{"formula": "La2Pd4BiSb3", "sg": "P-4m2", "case": "neutral Pd-on-Sb antisite (5-fold site), 30-atom cell", "xc": "r2SCAN meta-GGA", "density of states N(E) averaged over approximately E_F ± 0.4 eV [states/eV per atom]": 0.459}
{"formula": "Ca2CuFeO3S", "case": "(100) film, about 8 Å thick, with Mn for the outermost Fe", "xc": "r2SCAN meta-GGA", "electron affinity [eV]": 3.64}
{"formula": "hexagonal Ga₂PtRhTi₂", "sg": "P6̄m2", "case": "substitutional niobium impurity at the titanium site, 16.7% Nb doping", "xc": "N12", "density of states N(E) averaged over approximately E_F ± 0.4 eV [states/eV per atom]": 0.572}
{"formula": "D022 InPd₃", "case": "substitutional antimony impurity at the palladium site (site 2 of 2), 4.17% Sb doping", "xc": "DFT (PBEsol)", "remark": "doubtful: the average over energy may be far from the value at the Fermi level itself, and can even change the other way", "density of states N(E) averaged over approximately E_F ± 0.4 eV [states/eV per atom]": 0.480}
{"formula": "LaRhGe", "sg": "I41md", "case": "(100) surface, 8.7 Å film", "xc": "DFT (PBEsol)", "WF [eV]": 3.28}
{"formula": "monoclinic ordered In₀.₈₇₅Ga₀.₁₂₅As₀.₁₂₅Sb₀.₈₇₅", "sg": "Cm", "case": "neutral antisite arsenic on the indium sublattice (site 7 of 7), supercell of 48 atoms", "xc": "DFT (PBEsol)", "remark": "doubtful", "net magnetic moment of the simulation cell (spin only) [μB]": 0.444, "maximum local spin moment [μB]": 0.053}
{"formula": "α-Fe2O3", "sg": "R-3c", "case": "(11-20) surface, 9.4 Å film", "observed": "bulk Fe2O3 (hematite (corundum type), R-3c): band gap 2.0 eV (literature experiment)", "xc": "HSEsol", "computed bandgap energy [eV]": 0.44}
{"formula": "orthorhombic Ni₃RhSi₂", "sg": "Pmc2₁", "xc": "SevenNet-l3i5 (machine-learned potential)", "atomic volume [Å³ per atom]": 11.8}
{"formula": "triclinic AsBiCoO₅", "sg": "P1̄", "xc": "r2SCAN meta-GGA", "cell parameter a [Å]": 5.243, "unit-cell edge length b [Å]": 6.852, "unit-cell edge length c [Å]": 6.855}
{"formula": "trigonal AcCuO₆Te(112̄0) slab", "sg": "P312", "case": "slab thickness = 5.2 Å", "xc": "r2SCAN meta-GGA", "E_vac − E_VBM [eV]": 6.75}
{"formula": "tetragonal AgBa₂(101) slab", "sg": "I4/mmm", "case": "slab thickness = 11.7 Å", "xc": "r2SCAN meta-GGA", "⟨d_NN⟩ [Å]": 3.328, "geometric slab thickness excluding atomic radii [Å]": 10.95, "shortest interatomic contact [Å]": 3.297}
{"formula": "PtS", "sg": "P42/m", "case": "Mg substituting for Pt (site 3 of 3), 1 in 16", "xc": "r2SCAN meta-GGA", "substitutional energy [eV]": -1.74}
{"formula": "hexagonal Fe₃SiV₂(101̄0) slab", "sg": "P6₃/mmc", "case": "slab thickness = 12.0 Å", "xc": "DFT (PBEsol)", "remark": "doubtful", "density of states N(E) averaged over approximately E_F ± 0.2 eV [states/eV per atom]": 1.274, "spin polarization P close to the Fermi level [%]": -6.56, "maximum local spin moment [μB]": 2.596}
{"formula": "W2B", "sg": "I4/mcm", "case": "(101) surface, 9.0 Å film", "xc": "r2SCAN meta-GGA", "⟨d_NN⟩ [Å]": 2.320, "geometric slab thickness excluding atomic radii [Å]": 7.418, "shortest interatomic contact [Å]": 2.286}
{"formula": "trigonal GeHgSe(112̄0) slab", "sg": "P3m1", "case": "slab thickness = 3.9 Å", "xc": "MS0", "electron affinity [eV]": 3.89}
{"formula": "Sr2Nb2O7", "sg": "C2/m", "case": "(110) surface, 16.9 Å film", "xc": "HSE06 hybrid DFT", "surface energy σ [J m⁻²]": 0.52}
{"formula": "orthorhombic Cu₂MgS₄Si", "sg": "Pmn2₁", "case": "substitutional ruthenium impurity at the silicon site, site fraction 1/4", "xc": "r2SCAN meta-GGA", "cell parameter a [Å]": 7.569, "unit-cell edge length b [Å]": 6.417, "unit-cell edge length c [Å]": 6.181, "mean dopant–neighbour distance over the 4 closest atoms [Å]": 2.239, "relative change in mean atomic volume [%]": 0.695}
{"formula": "monoclinic Al₂In₃NP₄", "sg": "Cm", "xc": "r²SCAN+rVV10", "E_form [eV atom⁻¹]": -0.46}
{"formula": "cubic BiRhSe(001) slab", "sg": "P2₁3", "case": "slab thickness = 12.6 Å", "xc": "optB86b-vdW", "remark": "doubtful: it includes the strain energy of another functional's geometry", "surface energy σ [J m⁻²]": 1.03}
{"formula": "monoclinic ordered Sc₀.₈₇₅Al₀.₁₂₅N", "sg": "P2/m", "case": "neutral vacant nitrogen site (site 1 of 4), supercell of 32 atoms", "xc": "HSE06 hybrid DFT", "remark": "doubtful", "computed largest energy gap near the Fermi level [eV]": 0.511}
{"formula": "Ca4Pb6As6O24BrCl", "sg": "P-3", "xc": "DFT-LDA", "remark": "doubtful", "directional harmonic mean hole mass ⟨1/m_h*⟩⁻¹ [m_0]": 1.359}
{"formula": "Mg3Y3IrPt2", "sg": "P-62m", "xc": "r²SCAN+D3(BJ)", "atomic volume [Å³ per atom]": 20.7}
{"formula": "tetragonal Br₇Mn₂Rb₃", "sg": "I4/mmm", "xc": "DFT-LDA", "remark": "not the ground state", "E_form [eV atom⁻¹]": -1.57}
{"formula": "rhombohedral La₂MgMnO₆", "sg": "R3̄", "xc": "PBEsol+DMFT", "maximum long-time d-shell magnetic moment in the paramagnetic phase [μB]": 2.924, "highest instantaneous on-site magnetic moment of the d electrons [μB]": 3.127}
{"formula": "orthorhombic MoTa₃W₂(010) slab", "sg": "Cmmm", "case": "slab thickness = 20.3 Å", "xc": "DFT (PBEsol)", "WF [eV]": 4.76}
{"formula": "trigonal CrN₆W₅", "sg": "P3m1", "case": "neutral vacant tungsten site (site 5 of 5), supercell of 48 atoms", "xc": "HSE06 hybrid DFT", "maximum local spin moment [μB]": 2.086}
{"formula": "Si8Ge5Sn3", "sg": "P3m1", "xc": "r2SCAN meta-GGA", "cell parameter a [Å]": 4.032, "unit-cell edge length c [Å]": 26.65}
{"formula": "orthorhombic Hf₃InN", "sg": "Cmcm", "case": "neutral vacant hafnium site (14-fold site), supercell of 30 atoms", "xc": "r²SCAN+D3(BJ)-ATM", "density of states N(E) averaged over approximately E_F ± 0.4 eV [states/eV per atom]": 0.479}
{"formula": "CsUZrTe5", "sg": "Pmma", "case": "neutral U vacancy, 32-atom cell", "xc": "DFT-LDA", "remark": "doubtful", "net magnetic moment of the simulation cell (spin only) [μB]": 3.057}
{"formula": "monoclinic CGe₂Si₂Sn", "sg": "Cm", "xc": "DFT (PBEsol)", "power reflection coefficient at 589 nm [%]": 42.35, "n(589 nm)": 4.239, "k (589 nm)": 1.402, "n(193 nm)": 0.975, "k (193 nm)": 2.637}
{"formula": "rhombohedral ordered Cd₀.₇₅Zn₀.₂₅S₀.₂₅Te₀.₇₅(112̄0) slab", "sg": "R3m", "case": "slab thickness = 4.4 Å", "xc": "optPBE-vdW", "E_vac − E_VBM [eV]": 5.68}
{"formula": "Ti3Cu4", "sg": "I4/mmm", "case": "Cd substituting for Ti (10-fold site), 1 in 15", "xc": "DFT (PBEsol)", "substitutional energy [eV]": 0.73}